Q: What does GGA-PBE give for HfIr$_{3}$ in Pm$\bar{3}$m (remark: without LO-TO splitting)?
A: The highest Γ-point phonon frequency is 171 cm⁻¹.

Task: estimate the vdW-DF result for Zn$_{2}$HgS$_{2}$Se in P3m1 (remark: without LO-TO splitting).
Answer: highest Γ-point phonon frequency 291 cm⁻¹

Q: What does PET-MAD-S 1.6 (machine-learned potential) give for Sn$_{2}$HfSiO$_{8}$ in R3m (remark: without LO-TO splitting)?
A: The highest Γ-point phonon frequency is 1093 cm⁻¹.

Task: estimate the PBE+D3(BJ) result for HfSSe in P3m1 (+1.5% [0001] uniaxial strain) (remark: without LO-TO splitting).
Answer: highest Γ-point phonon frequency 304 cm⁻¹

Task: estimate the SevenNet-l3i5 (machine-learned potential) result for ordered CsI$_{0.5}$Br$_{0.5}$ in Fm$\bar{3}$m (remark: without LO-TO splitting).
Answer: highest Γ-point phonon frequency 55 cm⁻¹

Task: estimate the GGA-PBE result for PbSrHfSnO$_{6}$ in Pmmm (P = 9 GPa) (remark: without LO-TO splitting).
Answer: highest Γ-point phonon frequency 844 cm⁻¹

When Ge (P63/mmc) is measured, the highest zone-centre phonon is 299 cm⁻¹ (4-layer polytype, powder, Raman).
Task: estimate the WC result for Ge in P63/mmc (remark: without LO-TO splitting).
Answer: highest Γ-point phonon frequency 134 cm⁻¹

Task: estimate the MACE-MPA-0 (machine-learned potential) result for Ti$_{2}$N$_{2}$O in Cmc2$_{1}$ (remark: without LO-TO splitting).
Answer: highest Γ-point phonon frequency 743 cm⁻¹

Task: estimate the rev-vdW-DF2 result for Ir$_{3}$Pb in Pm$\bar{3}$m (remark: without LO-TO splitting).
Answer: highest Γ-point phonon frequency 162 cm⁻¹

Task: estimate the PET-OMat-S (machine-learned potential) result for NiCu2Al5 in Pmm2 (remark: without LO-TO splitting).
Answer: highest Γ-point phonon frequency 353 cm⁻¹

Q: What does GGA-PBEsol give for TiTaC2 in Pmmn (+4.5% shear strain between [001] and [100]) (remark: without LO-TO splitting)?
A: The highest Γ-point phonon frequency is 724 cm⁻¹.

Q: What does MACE-MPA-0+D3(BJ) (machine-learned potential) give for Hf3Si3N8 in Pm (remark: without LO-TO splitting)?
A: The highest Γ-point phonon frequency is 865 cm⁻¹.

Q: What does GGA-PBEsol give for InGa2P3 in P3m1 (+0.5% biaxial strain in the (0001) plane) (remark: without LO-TO splitting)?
A: The highest Γ-point phonon frequency is 367 cm⁻¹.

Q: What does PET-OMAD-S (machine-learned potential) give for TiSn$_{5}$N$_{8}$ in F$\bar{4}$3m (remark: without LO-TO splitting)?
A: The highest Γ-point phonon frequency is 737 cm⁻¹.

Task: estimate the PET-OMAD-S+D3(BJ) (machine-learned potential) result for GaAlNP in P3m1 (remark: without LO-TO splitting).
Answer: highest Γ-point phonon frequency 544 cm⁻¹

Q: What does GGA-PBEsol give for ordered Sn$_{0.375}$Si$_{0.625}$ in P$\bar{4}$3m (-2.4% [111] uniaxial strain) (remark: without LO-TO splitting)?
A: The highest Γ-point phonon frequency is 441 cm⁻¹.

Q: What does LDA give for a 2D sheet of GeI$_{2}$ (remark: without LO-TO splitting)?
A: The highest Γ-point phonon frequency is 198 cm⁻¹.

Experiment gives unstrained Se (trigonal, P3121) a highest zone-centre phonon of 237 cm⁻¹ (A1 Raman).
Q: What does PBE+D3(BJ) give for trigonal Se in P3221 (-1.6% biaxial strain in the (10-10) plane) (remark: without LO-TO splitting)?
A: The highest Γ-point phonon frequency is 208 cm⁻¹.

Task: estimate the PET-OMAD-S+D3(BJ) (machine-learned potential) result for β-SbO$_{2}$ (-3% [100] uniaxial strain) (remark: without LO-TO splitting).
Answer: highest Γ-point phonon frequency 764 cm⁻¹

Q: What does GFN1-xTB (tight binding) give for rock-salt TiN (+1% [001] uniaxial strain) (remark: without LO-TO splitting)?
A: The highest Γ-point phonon frequency is 290 cm⁻¹.

Q: What does MACE-MPA-0 (machine-learned potential) give for B2 LiHg (remark: without LO-TO splitting)?
A: The highest Γ-point phonon frequency is 240 cm⁻¹.

Task: estimate the GGA-PBEsol result for Pb2SeTe in R-3m (+1% biaxial strain in the (0001) plane) (remark: without LO-TO splitting).
Answer: highest Γ-point phonon frequency 121 cm⁻¹

Task: estimate the GGA-PBEsol result for ordered Hf$_{0.5}$Zr$_{0.5}$ in P$\bar{6}$m2 (remark: without LO-TO splitting).
Answer: highest Γ-point phonon frequency 135 cm⁻¹

Task: estimate the GGA-PBE result for MgZnO2 in P3m1 (+0.8% uniaxial strain along [0001]) (remark: without LO-TO splitting).
Answer: highest Γ-point phonon frequency 515 cm⁻¹

Q: What does LDA give for KScO$_{2}$ in R$\bar{3}$m (remark: without LO-TO splitting)?
A: The highest Γ-point phonon frequency is 536 cm⁻¹.

Task: estimate the TPSS result for ordered Si$_{0.5}$Sn$_{0.5}$ in P6$_{3}$mc (-0.5% biaxial strain parallel to (0001)) (remark: without LO-TO splitting).
Answer: highest Γ-point phonon frequency 344 cm⁻¹

Q: What does r²SCAN give for BaAg$_{2}$Se$_{2}$ in I4/mmm (remark: without LO-TO splitting)?
A: The highest Γ-point phonon frequency is 166 cm⁻¹.

Task: estimate the PET-OMat-S (machine-learned potential) result for In$_{7}$AlN$_{7}$As in Pm (remark: without LO-TO splitting).
Answer: highest Γ-point phonon frequency 602 cm⁻¹

Task: estimate the r²SCAN result for In$_{2}$AlP$_{2}$As in I$\bar{4}$m2 (remark: without LO-TO splitting).
Answer: highest Γ-point phonon frequency 402 cm⁻¹

Task: estimate the SevenNet-0 (machine-learned potential) result for VTi3O8 in C222 (remark: without LO-TO splitting).
Answer: highest Γ-point phonon frequency 753 cm⁻¹

Q: What does PET-OMAD-S (machine-learned potential) give for HfTa$_{2}$Si$_{6}$ in C222 (remark: without LO-TO splitting)?
A: The highest Γ-point phonon frequency is 384 cm⁻¹.

Q: What does GGA-PBEsol give for NbO in Pm$\bar{3}$m (+1% biaxial strain parallel to (001)) (remark: without LO-TO splitting)?
A: The highest Γ-point phonon frequency is 513 cm⁻¹.